{"formula": "MgBi2O6", "sg": "P42/mnm", "xc": "MACE-MPA-0 (machine-learned potential)", "E_f [eV atom⁻¹]": -1.42}
{"formula": "Ca3MnAl9Si5", "sg": "P-62m, #189", "xc": "PBE", "E_f [eV atom⁻¹]": -0.23}
{"formula": "YNbO4", "sg": "P21", "case": "at 3 GPa", "measured": "YNbO4 (C2/c) at ambient pressure: density = 5.52 g/cm³", "xc": "PBEsol", "cell parameter a [Å]": 5.123, "unit-cell parameter b [Å]": 5.164, "length of lattice vector c [Å]": 5.273, "mass density [g/cm³]": 5.905, "mean nearest-neighbour distance [Å]": 2.019, "shortest O–neighbor distance in the first coordination shell [Å]": 1.943}
{"formula": "Pd4Bi3Sb", "sg": "P-6m2", "xc": "MACE-MPA-0 (machine-learned potential)", "bulk modulus K [GPa]": 85}
{"formula": "NiAg3", "sg": "Pmm2", "xc": "EAM (force field)", "remark": "without LO-TO splitting", "highest phonon wavenumber at q = 0 (without LO–TO splitting) [cm⁻¹]": 191}
{"formula": "ordered Ga0.875Al0.125P", "sg": "P-4m2, #115", "case": "(001) biaxial strain, ε = +2.4%", "xc": "PBEsol", "V/N [Å3/atom]": 20.7}
{"formula": "tetragonal perovskite BaTiO3", "case": "-1% [001] uniaxial strain", "xc": "SevenNet-0 (machine-learned potential)", "total energy per atom referenced to zero strain [meV atom⁻¹]": 0.219, "axial stress under uniaxial loading (tensile positive) [GPa]": -0.519}
{"formula": "YScAl2N4", "sg": "P2/m, #10", "case": "(001) biaxial strain, ε = -1%", "xc": "LDA", "total energy per atom referenced to zero strain [meV atom⁻¹]": 3.620, "average in-plane normal stress (+ tensile, − compressive) [GPa]": -5.515}
{"formula": "BaSrNbTiO6", "sg": "P4mm, #99", "xc": "PBE", "DOS within ~0.2 eV of EF [states/eV per atom]": 0.200}
{"formula": "PtNi3", "sg": "P2/m", "measured": "Ni0.75Pt0.25 (alloy): saturation moment per atom = 0.44 μB", "xc": "LAK", "net magnetization [μB/atom]": 0.71}
{"formula": "ZrFe6Si6", "sg": "Cmmm, #65", "case": "+2.25% [1-100] uniaxial strain", "xc": "r²SCAN", "DOS within ~0.4 eV of EF [states/eV per atom]": 0.617, "maximum site-projected spin moment [μB]": 2.045}
{"formula": "WO3", "sg": "P-421m, #113", "measured": "WO3 (P21/c): band gap = 2.6 eV (n-type)", "xc": "HSE06@PBE", "calculated band-gap energy [eV]": 2.83}
{"formula": "TiNbCu3", "sg": "I4mm, #107", "case": "(001) biaxial strain, ε = +1.5%", "xc": "PBEsol", "cell parameter a [Å]": 3.121, "length of lattice vector c [Å]": 14.16, "mass density [g/cm³]": 7.981, "mean nearest-neighbour distance [Å]": 2.569, "shortest Cu–neighbor distance in the first coordination shell [Å]": 2.518, "longest center-to-vertex distance in the Cu coordination polyhedron [Å]": 3.151}
{"formula": "SnSSe", "sg": "Cm", "case": "-1.2% biaxial strain in the (100) plane", "measured": "SnSSe (alloy, P-3m1): band gap = 1.59 eV (nanostructure, diffuse reflectance)", "xc": "GLLB-SC", "calculated band-gap energy [eV]": 1.36}
{"formula": "WPI", "case": "freestanding sheet, biaxially strained in plane by +3%", "xc": "PBEsol", "remark": "doubtful", "DOS within ~0.2 eV of EF [states/eV per atom]": 0.403}
{"formula": "Cu6SnSb", "sg": "Pmm2, #25", "case": "+1.5% [001] uniaxial strain", "xc": "PBE+D3", "remark": "doubtful", "total energy per atom referenced to zero strain [meV atom⁻¹]": 0.751}
{"formula": "ordered Sc0.5In0.5N", "sg": "C2, #5", "xc": "PET-OMAD-S (machine-learned potential)", "minimum optical phonon frequency ω_min at the Γ point (imaginary modes negative) [cm⁻¹]": 131.5}
{"formula": "ordered Sn0.25Si0.75", "sg": "R-3m, #166", "case": "in the GeSi3 lattice", "xc": "r²SCAN", "remark": "without LO-TO splitting", "highest phonon wavenumber at q = 0 (without LO–TO splitting) [cm⁻¹]": 563}
{"formula": "In", "sg": "Pm-3m", "measured": "In (I4/mmm): volume = 26.02 Å³/atom (diffraction)", "xc": "PBEsol", "V/N [Å3/atom]": 27.5}
{"formula": "ordered Sn0.375Si0.625", "sg": "Pmm2, #25", "xc": "PET-OMat-S (machine-learned potential)", "minimum optical phonon frequency ω_min at the Γ point (imaginary modes negative) [cm⁻¹]": 48.12}
{"formula": "WMn", "sg": "Pm-3m, #221", "xc": "r²SCAN", "remark": "not the ground state; doubtful: it includes the strain energy of another functional's geometry", "E_f [eV atom⁻¹]": 0.30}
{"formula": "L12 NiPt3", "xc": "PBE+rVV10L", "net magnetization [μB/atom]": 0.00}
{"formula": "alpha-quartz SiO2", "measured": "formation enthalpy = -910.7 kJ/mol (alpha quartz, single crystal, 298.15 K)", "xc": "PBEsol", "E_f [eV atom⁻¹]": -2.88}
{"formula": "MgTiO3", "sg": "I4/mcm, #140", "xc": "r²SCAN", "remark": "doubtful", "mh* (harmonic average over directions) [m_e]": 0.684}